{"compound": "Li2NbBiO6", "space_group": "R-3, no. 148", "method": "DFT-PBEsol", "bulk elastic modulus [GPa]": 127}
{"compound": "(1 1 0) MgCdTe2 surface", "space_group": "I-42d, no. 122", "system": "9.1 Å film", "method": "HSE06@PBE", "valence band maximum below the vacuum level [eV]": 6.03}
{"compound": "(1 1 0) Ge2N2O surface", "space_group": "Cmc21, no. 36", "system": "19.7 Å film", "method": "RPBE", "remark": "doubtful: it includes the strain energy of another functional's geometry", "surface energy [J/m2]": 1.19}
{"compound": "Sn4SeS3", "space_group": "Pm, no. 6", "system": "nanosheet, 1 layer", "method": "DFT-PBE", "remark": "doubtful", "valence band maximum below the vacuum level [eV]": 4.20}
{"compound": "TiAs (titanium arsenide)", "space_group": "P63/mmc, no. 194", "system": "point defect Va_As[0] (site 1 of 2), 32-atom cell, As-rich", "method": "DFT-PBEsol", "E_f [eV]": 3.61}
{"compound": "ZrTa5C6", "space_group": "P-3m1", "method": "DFT-PBEsol", "density of states N(E) averaged over approximately EF ± 0.4 eV [states/eV per atom]": 0.295}
{"compound": "Mg2GeSiO6", "space_group": "R3", "method": "WC", "effective mass of electrons [m₀]": 0.39}
{"compound": "(0 1 0) Ti2NbCN2 surface", "space_group": "Imm2, no. 44", "system": "4.3 Å film", "method": "DFT-r2SCAN", "average nearest-neighbor distance [Å]": 2.075, "vertical distance between the film's topmost and bottommost nuclei [Å]": 2.374, "minimum distance between any two atoms [Å]": 2.049}
{"compound": "(0001) phenacite-type germanium nitride surface", "system": "6.2 Å film", "method": "DFT-PBE", "CBM depth below vacuum [eV]": 5.20}
{"compound": "LaPb3", "space_group": "P4/mmm", "system": "neutral La interstitial, under +1% of biaxial strain in the (001) plane, 32-atom cell", "method": "DFT-PBEsol", "largest atomic shift in the host crystal [Å]": 0.593}
{"compound": "B2 AlRu", "method": "RPBE", "density of states N(E) averaged over approximately EF ± 0.4 eV [states/eV per atom]": 0.778}
{"compound": "rocksalt barium sulfide", "lab value": "bulk modulus = 55.6 GPa", "method": "PBEsol+D3", "bulk elastic modulus [GPa]": 47}
{"compound": "AlSc4N5", "space_group": "I4/m", "system": "(100) surface, 10.4 Å film", "method": "DFT-PBEsol", "surface energy [J/m2]": 1.83}
{"compound": "MoAg", "space_group": "P21/m", "method": "MACE-MPA-0 (machine-learned potential)", "frequency of the lowest Γ-point optical mode (negative values denote imaginary frequencies) [cm⁻¹]": 84.62}
{"compound": "ilmenite-type magnesium metastannate", "system": "point defect In_Sn, 1 in 8", "method": "r2SCAN+rVV10", "net spin magnetisation per cell [μB]": 1, "highest spin moment of any atom [μB]": 0.106}
{"compound": "ScRuFe2O6", "space_group": "R3", "method": "DFT-PBE", "remark": "doubtful: the average over energy may be far from the value at the Fermi level itself, and can even change the other way", "density of states N(E) averaged over approximately EF ± 0.4 eV [states/eV per atom]": 0.538, "electron spin polarization in an energy window around EF [%]": -38.26}
{"compound": "HfZr2CN2", "space_group": "P3m1, no. 156", "system": "point defect Va_N[0] (next to 3 Hf and 3 Zr), 24-atom cell", "method": "vdW-DF-C09", "density of states N(E) averaged over approximately EF ± 0.4 eV [states/eV per atom]": 0.299}
{"compound": "alpha-silicon nitride", "system": "point defect Ge_Si (site 2 of 2), 1 in 12", "lab value": "undoped Si3N4 (P31c): optical gap = 5.6 eV (powder, diffuse reflectance edge)", "method": "HSE06@PBE", "computed largest gap near EF [eV]": 5.810, "computed occupied-unoccupied gap [eV]": 5.810}
{"compound": "NaCl-type scandium arsenide", "system": "point defect Va_Sc[0], 32-atom cell, Sc-rich", "method": "DFT-PBEsol", "E_f [eV]": 5.36}
{"compound": "CaBi2", "space_group": "Cmcm, no. 63", "method": "optB88-vdW", "formation energy from the elements [eV per atom]": -0.62}
{"compound": "MoSTe", "space_group": "R3m", "system": "sheet, 3 layers", "method": "SevenNet-l3i5+D3(BJ) (machine-learned potential)", "cleavage energy [J/m2]": 0.60}
{"compound": "HfTaS2Se2", "space_group": "P2/m, no. 10", "system": "nanosheet, 2 layers", "method": "PBE+D3(BJ)", "cleavage energy [J/m2]": 0.54}
{"compound": "Al3In2GaSe6", "system": "nanosheet", "method": "MACE-MPA-0+D3(BJ) (machine-learned potential)", "remark": "doubtful: the cell and its end members may not have kept one structure", "ΔE_mix vs. isostructural 2D In5GaSe6 and 2D Al5GaSe6 [meV per atom]": -5.054}
{"compound": "GeSSe", "system": "point defect S_Se[0] in a sheet, 36-atom cell", "method": "DFT-PBE", "remark": "doubtful", "CBM depth below vacuum [eV]": 5.95}
{"compound": "In3GaSe2S2", "space_group": "P3m1, no. 156", "system": "point defect Zn_Ga, under -3% of biaxial strain in the (0001) plane, 1 in 4", "method": "PET-OMat-S+D3(BJ) (machine-learned potential)", "substitutional energy [eV]": 0.53}
{"compound": "(1 1 0) CsTlClBr surface", "space_group": "P4mm, no. 99", "system": "13.7 Å film", "method": "HSE06@PBE", "CBM depth below vacuum [eV]": 1.68}
{"compound": "MnCl2 (manganese(II) chloride)", "space_group": "Ccce, no. 68", "method": "DFT-r2SCAN", "highest spin moment of any atom [μB]": 4.394}
{"compound": "(1 0 0) Pd3Ag surface", "space_group": "I4/mmm, no. 139", "system": "5.8 Å film", "method": "DFT-r2SCAN", "density of states N(E) averaged over approximately EF ± 0.2 eV [states/eV per atom]": 1.073}
{"compound": "Hf3ZrO8", "space_group": "P-42m, no. 111", "system": "point defect Y_Zr, 1 in 4", "method": "r2SCAN+rVV10", "net spin magnetisation per cell [μB]": 0.983, "highest spin moment of any atom [μB]": 0.044}
{"compound": "MgH2MoO5", "space_group": "P-1", "method": "DFT-PBEsol", "formation energy from the elements [eV per atom]": -1.97}
{"compound": "Zr2SnPtS8", "space_group": "C2/m, no. 12", "system": "nanosheet, 1 layer", "method": "DFT (LDA)", "remark": "doubtful", "effective mass of electrons [m₀]": 0.41}
{"compound": "SrPbHfTiO6", "space_group": "I-4, no. 82", "system": "point defect Ni_Ti, 1 in 4", "method": "DFT-r2SCAN", "computed largest gap near EF [eV]": 1.353, "computed occupied-unoccupied gap [eV]": 0.701}